Calculated properties

With BLYP, we obtain for tungsten tetraboride (WB4) (P6_3/mmc, No. 194) a lattice constant a of 2.992 Å and a unit-cell edge length c of 11.036 Å.
In the lab, Li2B4O7 (I41cd) shows a refractive index of 1.5228 (single crystal, at 2325.42 nm, along c, 298 K) and a size of the birefringence of 0.055 (at 1014 nm). Calculations on LTB (Li2B4O7) (I4_1cd, No. 110) with HSE06+D3 (remark: of the electrons alone, at long wavelengths) yield a refractive index n of 1.58 and an optical birefringence of 0.0559.
Experimentally, Ru2USi2 (I4/mmm) has a volume of 16.40 Å³/atom (diffraction). With PBE0, we obtain for Ru2USi2 (I4/mmm, No. 139) a cell volume per atom of 16.5 Å^3/atom.
With r2SCAN0, we obtain for Ag2VI3O11 (Pbca) (on the r2SCAN+rVV10 structure) a theoretical Eg of 2.97 eV.